At the hybrid DFT (HSE06) level, SrLaCuS3 in Cmcm shows a computed least direct gap of 2.56 eV and a computed band gap with spin-orbit coupling of 2.31 eV. Measurements on SrLaCuS3 (alloy, Pnma) find a band gap of 1.86 eV (diffuse reflectance).

At the r²SCAN+rVV10 level, Rb2AgMgCl5 in Cmc21, #36 shows a computed least direct gap of 3.39 eV.

At the hybrid DFT (HSE06) level, KTcCl5 in P-1, #2 shows a computed band gap of 2.31 eV.

According to DFT (r2SCAN), CoZnSb in Pnma, #62 has a states at the Fermi level per eV per atom of its element (Co 3d) of 1.18, a states at the Fermi level per eV per atom of its element (Zn 3d) of 0.014, a states at the Fermi level per eV per atom of its element (Sb 5s) of 0.049 and a states at the Fermi level per eV per atom of its element (Sb 5p) of 0.37.

At the hybrid DFT (HSE06) level, Rb4OsN3 in P-1, #2 shows a computed least direct gap of 1.12 eV.

According to r²SCAN+rVV10, Ba5Bi2Sb in Pbam has a magnetic moment of 0.12 μB per atom.

According to DFT (r2SCAN), Ag2SnGeS4 in Ama2 has a computed least direct gap with spin-orbit coupling of 1.83 eV.

According to DFT (r2SCAN), Ca2MgCu3Sn4 in P-4m2, #115 has a wavelength (dip in reflectance) of 480 nm and a reflectance (dip in reflectance) of 46 %.